{"formula": "GeBiSbS4", "sg": "I-4m2", "xc": "LDA", "E_form [eV atom⁻¹]": -0.31}
{"formula": "InGa5N6", "sg": "Cm", "xc": "SCAN", "remark": "doubtful: it includes the strain energy of another functional's geometry", "E_form [eV atom⁻¹]": -0.45}
{"formula": "HfMoRu2N2", "sg": "P4mm", "xc": "LDA", "cell volume per atom [A^3/atom]": 12.1}
{"formula": "cubic BaTiO3", "sg": "Pm-3m", "xc": "r2SCAN", "cell volume per atom [A^3/atom]": 12.9, "lab value": "volume = 13.61 Å³/atom (diffraction)"}
{"formula": "Cs2GeF6", "sg": "Fm-3m", "case": "keeping the Cs2SiF6 lattice", "xc": "PBEsol", "calculated bandgap energy [eV]": 6.40}
{"formula": "Sc3Ti2N3O4", "sg": "Immm", "xc": "LDA", "calculated bandgap energy [eV]": 0.32}
{"formula": "SbVBi2I2", "sg": "P-6m2", "xc": "LAK", "remark": "doubtful: it includes the strain energy of another functional's geometry", "E_form [eV atom⁻¹]": 0.30}
{"formula": "TaSi5C6", "sg": "P3m1", "xc": "GFN1-xTB (tight binding)", "density of states within about 0.4 eV of the Fermi energy [states/eV per atom]": 0.213}
{"formula": "ordered In0.5Al0.5Sb", "sg": "P-4m2", "case": "+1% axial strain along [100] at fixed cross-section", "xc": "PBEsol", "electron effective mass [mₑ]": 0.03}
{"formula": "defect chalcopyrite ZnAl2Se4", "case": "uniaxial strain ε = -2% along [001]", "xc": "PBE", "remark": "without LO-TO splitting", "maximum zone-center phonon frequency (no LO-TO splitting) [cm-1]": 359}
{"formula": "Sr2HfNbO6", "sg": "P4/mmm", "xc": "PBEsol", "lowest q = 0 optical phonon frequency ν_opt (minus sign if imaginary) [cm-1]": 43.76}
{"formula": "VWN2", "sg": "Pmn21", "xc": "r2SCAN", "cell volume per atom [A^3/atom]": 11.3}
{"formula": "YScInN3", "sg": "Imm2", "xc": "PBEsol", "cell volume per atom [A^3/atom]": 12.7}
{"formula": "Co3Ge2", "sg": "P-6m2", "xc": "PBEsol", "E_form [eV atom⁻¹]": -0.17}
{"formula": "SnGeSeTe", "sg": "P4/mmm", "xc": "r2SCAN", "cell volume per atom [A^3/atom]": 27.5}
{"formula": "HfGeO4", "sg": "Cmmm", "xc": "HSE06@PBE", "calculated bandgap energy [eV]": 3.22}
{"formula": "MgCd2ZnSe4", "sg": "P1", "xc": "PBEsol", "calculated bandgap energy [eV]": 0.96}
{"formula": "AgNaO", "sg": "P4/mmm", "xc": "PBEsol", "bulk elastic modulus [GPa]": 61}
{"formula": "Cs2TaPAs", "sg": "Immm", "xc": "PBEsol", "remark": "doubtful: it relaxed to a cell whose proportions differ from the given one's by over 8%", "cell volume per atom [A^3/atom]": 34.0}
{"formula": "YTe2I2", "case": "sheet", "xc": "PBEsol", "remark": "without LO-TO splitting", "maximum zone-center phonon frequency (no LO-TO splitting) [cm-1]": 229}
{"formula": "MoV2", "sg": "Fd-3m", "xc": "r2SCAN", "Poisson's ratio (Voigt–Reuss–Hill average)": 0.340, "longitudinal wave velocity of the polycrystalline aggregate [km/s]": 6.566, "polycrystalline shear wave velocity [km/s]": 3.235, "Debye temperature Θ_D from the average sound velocity [K]": 447.0}
{"formula": "Pb2ZrTiO6", "sg": "P4/mmm", "xc": "PBEsol", "directionally averaged hole effective mass (harmonic mean) [mₑ]": 0.424}
{"formula": "CsCl-type TlI", "sg": "Pm-3m", "xc": "rev-vdW-DF2", "polycrystalline shear wave velocity [km/s]": 1.134, "Debye temperature Θ_D from the average sound velocity [K]": 113.0, "lab value": "TlI (Cmcm): Debye temperature = 103 K (polycrystal, calorimetric, specific heat at 1.7-20 K)"}
{"formula": "HfSSe", "sg": "P2/m", "xc": "PBE+D3(BJ)", "directionally averaged hole effective mass (harmonic mean) [mₑ]": 0.336}